Within DFT-HSE06, a (001)-oriented slab of MgYPd (about 13 Å thick (on the ordered crystal's own axes)) is found to have a calculated band gap E_g of 0.00 eV.

LaIrRhSnP in P4/nmm was studied in DFT-HSE06, where its calculated band gap E_g equals 0.00 eV.

Within HSE06+D3(BJ), a (001) film of Se (about 11 Å thick, with Te for the outermost Se) is found to have a calculated band gap E_g of 0.00 eV.

A (100)-oriented slab of HfPd2Cu (about 8 Å thick ({110} on the underlying tetragonal axes)) was studied in vdW-DF3-opt2, where its calculated band gap E_g equals 0.00 eV.

Within DFT-HSE06, the Cs2TeCl4Br2 (100) surface in #139 (15.1 Å film) is found to have a calculated band gap E_g of 3.21 eV.

the BaCuBSe3 (001) surface in #12 (21.2 Å film) was studied in HISS+SOC, where its calculated band gap E_g equals 2.14 eV.

the Hf2Si (100) surface in #140 (9.8 Å film) was studied in HISS, where its calculated band gap E_g equals 0.00 eV.

the Cd2P3I (010) surface in #15 (9.3 Å film) was studied in HSEsol, where its calculated band gap E_g equals 0.79 eV. Experimentally, bulk Cd2P3I (C2/c) has a band gap of 1.74 eV (powder).